Computed values

Within EAM (force field), TiCoPtCu (space group F-43m) is found to have a volume of 13.5 Å³ per atom. Within rVV10, Sn4S3SeTe4 (space group P3m1) is found to have a volume of 28.5 Å³ per atom. Experiment gives unstrained Ir (Fm-3m) a volume of 14.15 Å³/atom (diffraction). Within r²SCAN, fcc Ir (space group Fm-3m) (+0.8% uniaxial strain along [110]) is found to have a volume of 14.3 Å³ per atom. Within WC, Ca2Ir2AlSi (space group P4mm) is found to have a volume of 20.4 Å³ per atom. Within r²SCAN, RbScGeCl6 (space group P312) is found to have a volume of 31.5 Å³ per atom. Within r²SCAN+SOC, HfTiNbIn (space group P4mm) is found to have a volume of 19.6 Å³ per atom. Within r²SCAN+rVV10, Mn2FeNi (space group Pmm2) (at 4 GPa) is found to have a volume of 10.0 Å³ per atom. MgS2 (space group Pnnm) was studied in PBEsol, where its volume equals 19.1 Å³ per atom. stannite copper zinc germanium sulfide (-1.5% (001) biaxial strain) was studied in r²SCAN, where its volume equals 18.3 Å³ per atom. Within SCAN+rVV10, PtSnTe3S (space group P3m1) (+1% uniaxial strain parallel to [11-20]) is found to have a volume of 25.5 Å³ per atom. NaN3 (sodium azide) (space group R-3m) was studied in r²SCAN, where its volume equals 14.2 Å³ per atom. Within PET-MAD-S 1.6 (machine-learned potential), LiRhF4 (space group Cmmm) is found to have a volume of 11.1 Å³ per atom.